DFT results

Calculations on Nb3W in Fm-3m, cubic with PBE yield a V/N of 17.4 Å3/atom.
Calculations on MgO in Fm-3m with PET-OMAD-S (machine-learned potential) yield a V/N of 9.4 Å3/atom. Experimentally, it has a volume of 9.35 Å³/atom (300 K, diffraction).
With PET-OMAD-S (machine-learned potential), we obtain for Ba3PbSe4 in Pm-3m, cubic a V/N of 33.7 Å3/atom.
With PET-OMAD-S (machine-learned potential), we obtain for zincblende SiGe in F-43m, cubic a V/N of 21.2 Å3/atom.
With EAM (force field), we obtain for B2 CoAl in Pm-3m (-0.8% biaxial strain in the (001) plane) a V/N of 13.1 Å3/atom.
With PBEsol, we obtain for rock-salt CaO in Fm-3m a V/N of 13.6 Å3/atom. Measurements on CaO (Fm-3m) find a volume of 13.92 Å³/atom (298 K, diffraction).
Calculations on Zn4SeTe3 in P-4m2, tetragonal with PBEsol yield a V/N of 26.5 Å3/atom.
Calculations on SrPd5 in P6/mmm, hexagonal with PET-OMAD-S (machine-learned potential) yield a V/N of 18.1 Å3/atom. Measurements on it find a volume of 18.37 Å³/atom (diffraction).
Calculations on rock-salt NbC in Fm-3m (+0.8% biaxial strain in the (111) plane) with r²SCAN yield a V/N of 11.4 Å3/atom. Measurements on unstrained NbC (Fm-3m) find a volume of 11.16 Å³/atom (diffraction).
With optB88-vdW, we obtain for K2NiF4-type Ba2SnO4 (under uniaxial strain of +1.6% in the [001] direction) a V/N of 17.4 Å3/atom. In the lab, unstrained Ba2SnO4 (I4/mmm) shows a volume of 16.17 Å³/atom (diffraction).
With PBEsol, we obtain for InGaN2 in P3m1, trigonal (+2.4% (0001) biaxial strain) a V/N of 13.8 Å3/atom.
With LDA, we obtain for In4P3As in R3m a V/N of 25.3 Å3/atom.
With r²SCAN, we obtain for LaAuGe in P6_3mc, hexagonal (-1.5% (0001) biaxial strain) a V/N of 23.7 Å3/atom. In the lab, unstrained LaAuGe (P63mc) shows a volume of 23.45 Å³/atom (diffraction).
Calculations on MgCuO2 in R3m, rhombohedral with LDA yield a V/N of 11.3 Å3/atom.
With MS2, we obtain for HfPt2Sn in Fm-3m a V/N of 17.6 Å3/atom.
With r2SCAN+rVV10, we obtain for cubic BaF2 in Fm-3m a V/N of 19.5 Å3/atom. Experiment gives it a volume of 19.86 Å³/atom (diffraction).